First-principles data

Crystal  Space group  Case  Theory  Average volume per atom [Å³/atom]  expt.
α-PbO2-type germanium(IV) oxide  Pbcn, #60  -  PBEsol  9.2  GeO2 (P42/mnm): volume = 9.22 Å³/atom (diffraction)
trigonal BCMg₄  P3̄m1, #164  P3̄m1 chemical order, 0% hetero-pairs  PBEsol  14.9  -
orthorhombic As₂FeHf₄Zr₂  Amm2, #38  -3% axial strain in the [010] direction  HSE06  18.6  -
cubic krypton  Fm3̄m, #225  -  r2SCAN+D3(BJ)  46.3  -